Computed values

We ran MACE-MPA-0 (machine-learned potential) on RuCo5 (P-62m) and found that its formation energy is 0.08 eV/atom.
When Y4OTe5 (C2/m) is calculated with PBEsol, the mean distance from the O site to its 6 nearest neighbours is 3.192 Å.
When CdPb4S4Se (R3m) (under uniaxial strain of +2.25% in the [11-20] direction) is calculated with WC, the theoretical band gap is 0.50 eV.
When 2H-YCuO2 (P63/mmc) is calculated with r²SCAN (remark: doubtful), the electron effective mass is 0.79 m_e.
When NiPdSi (P4/nmm) is calculated with MS-B86bl, the formation energy is -0.48 eV/atom.
When Co4Pt3 (I4/mmm) is calculated with PBEsol, the magnetic moment is 1.13 μB/atom.
We ran PBEsol on ZrCoNi (Cmcm) and found that its density of states within about 0.2 eV of the Fermi level is 0.877 states/eV per atom, its shear modulus (Hill average) is 57.13 GPa, its Young's modulus (Hill average) is 155.6 GPa, its Poisson's ratio (Hill average) is 0.361, its longitudinal speed of sound in a polycrystal is 5.590 km/s and its transverse speed of sound in a polycrystal is 2.604 km/s.
When MoAu4 (I4/mmm) is calculated with vdW-DF-cx, the density of states within about 0.2 eV of the Fermi level is 0.446 states/eV per atom.
We ran HSE06 on Lu3Co2Zn (P4/mmm) (remark: doubtful) and found that its volume is 20.0 Å³/atom.
We ran PBEsol on MgCdSn2Sb4 (I-4) and found that its formation energy is -0.05 eV/atom.
We ran LDA on CBrN (Pmmn) (remark: doubtful: it includes the strain energy of another functional's geometry) and found that its formation energy is 0.43 eV/atom. Measurements on it find a formation enthalpy of 33.58 kcal/mol (298 K).
When InS (Pnnm) (under uniaxial strain of +1% in the [001] direction) is calculated with HSE06, the theoretical smallest direct gap is 2.653 eV, the hole mass (harmonic mean over directions) is 0.692 m_e, the energy relative to the unstrained cell is 0.559 meV/atom and the uniaxial stress, positive in tension is 0.652 GPa. Measurements on unstrained InS (orthorhombic, Pnnm) find a smallest direct gap of 2.58 eV (single crystal, 10 K, optical absorption).
We ran MACE-MPA-0 (machine-learned potential) on RuCo6Ag3 (P3m1) and found that its shear modulus (Hill average) is 60.90 GPa, its Young's modulus (Hill average) is 161.1 GPa, its elastic constant C11 is 278.3 GPa, its elastic constant C12 is 130.8 GPa, its elastic constant C13 is 77.67 GPa and its elastic constant C33 is 248.0 GPa.
We ran vdW-DF-C09 on BaAgZn2 (R-3m) and found that its volume is 24.3 Å³/atom.
We ran PBEsol on Au5Zn3 (P4/mmm) and found that its volume is 15.7 Å³/atom.
We ran r²SCAN on NiAs-type VS and found that its lattice constant a is 3.176 Å, its lattice constant c is 6.069 Å, its density is 5.200 g/cm³, its mean distance to the nearest neighbour is 2.380 Å, its shortest distance from S to its first shell of neighbours is 2.380 Å and its longest distance from S to its first shell of neighbours is 2.380 Å. Measurements on it find a = 3.34, c = 5.785 Å (NiAs type) and a density of 4.89 g/cm³ (hexagonal, theoretical density).
When Ti10B5CSi4 (Pm) (+1% uniaxial strain along [100]) is calculated with PBEsol, the volume is 13.0 Å³/atom.
When Li2GeTe3 (P1) is calculated with PBEsol, the energy relative to the Imm2 order is -6.481 meV/atom.
When CoPtFe6 (P-6m2) is calculated with PET-OMat-S (machine-learned potential) (remark: not the ground state), the volume is 11.8 Å³/atom.
When AgBi2F8 (C2/m) is calculated with mBEEF, the density of states within about 0.4 eV of the Fermi level is 0.274 states/eV per atom.
When SrCu2O2 (I41/amd) (biaxial ε∥ = +2%, (100) plane) is calculated with rigid-ion Morse (force field), the volume is 14.1 Å³/atom.
We ran r²SCAN on Na5CuN2 (I4/mmm) (+1% uniaxial deformation along [001], cell otherwise fixed) and found that its mean distance to the nearest neighbour is 2.170 Å, its shortest distance from Na to its first shell of neighbours is 2.269 Å and its longest distance from Na to its first shell of neighbours is 2.381 Å.
When TaCo2Al5 (I4/mmm) is calculated with r²SCAN, the lattice constant a is 3.893 Å, the lattice constant c is 14.24 Å, the density is 6.675 g/cm³ and the mean distance to the nearest neighbour is 2.475 Å.
We ran HSE06 on ScAuLiAl (F-43m) and found that its bulk modulus is 98 GPa.
We ran r²SCAN on Pb2Si5C5Sn2 (R3m) and found that its formation energy is 0.47 eV/atom.
We ran HSE06 on UPO (P4/nmm) (remark: doubtful) and found that its formation energy is -2.20 eV/atom.
We ran PBEsol on In2GaAs3 (Immm) and found that its density of states within about 0.2 eV of the Fermi level is 0.553 states/eV per atom.
We ran LDA on Ag2CaGe (Fm-3m) and found that its density of states within about 0.2 eV of the Fermi level is 0.246 states/eV per atom and its mean Fermi velocity is 8.398 10⁵ m/s.
We ran SevenNet-0 (machine-learned potential) on Nb2CoCuAl4 (R-3m) and found that its lowest optical phonon at the zone centre (negative if imaginary) is -29.54 cm⁻¹.
We ran r2SCAN+D3(BJ) on ZrTiS6 (P-1) and found that its volume is 19.6 Å³/atom.
When Ca8Zn6AlCd (Cmmm) is calculated with r²SCAN, the density of states within about 0.4 eV of the Fermi level is 0.609 states/eV per atom.
We ran PBEsol on Sr2Ni3 (P-3m1) and found that its volume is 24.3 Å³/atom.